First-principles data

Experimentally, CaCO3 (R-3c) has a formation enthalpy of -1206.9 kJ/mol (limestone (calcite), 298.15 K). Calculations on calcite CaCO3 (space group R-3c) with BLYP yield a ΔHf of -2.33 eV/atom.
Measurements on Li2SiO3 (Cmc21) find a = 9.394, b = 5.404, c = 4.649 Å (298 K, diffraction, on the paper's own axes). Calculations on Li2SiO3 (space group Cmc21) with revPBE+D3 yield an a-axis length of 9.304 angstrom, a unit cell dimension b of 5.333 angstrom and a lattice constant c of 4.655 angstrom.